Calculated properties

## HgHfF6 (R-3)
r2SCAN results
atomic volume: 16.3 A^3/atom

## KMn2(CN2)N (P4/mmm)
r2SCAN results
atomic volume: 13.1 A^3/atom

## LiNi4In (F-43m)
PBEsol results
atomic volume: 12.5 A^3/atom

## BaCaO4Si (P3)
r2SCAN results
atomic volume: 14.6 A^3/atom
experimental value: BaCaO4Si (P63mc): volume 13.17 Å³/atom (diffraction)

## MnCo2 (P4/mmm)
r2SCAN results
atomic volume: 11.7 A^3/atom

## B2O5Si (Pnn2), non-spin-polarized
PBE results
atomic volume: 15.5 A^3/atom

## BeCN2 (Cm)
r2SCAN+rVV10 results
atomic volume: 9.0 A^3/atom

## NaCo4Se4 (Pmm2)
r2SCAN results
atomic volume: 22.3 A^3/atom

## BrCoO3Sr2 (P21/m)
r2SCAN+U+rVV10 results
atomic volume: 16.5 A^3/atom

## Be2H6Mg (C2)
HSE06 results
atomic volume: 9.4 A^3/atom

## CuN2O6 (C2/c)
r2SCAN+rVV10 results
atomic volume: 13.8 A^3/atom
experimental value: CuN2O6 (Pmn21): volume 12.92 Å³/atom (diffraction)

## HLaO2 (Pmn21)
r2SCAN+D4 results
atomic volume: 13.1 A^3/atom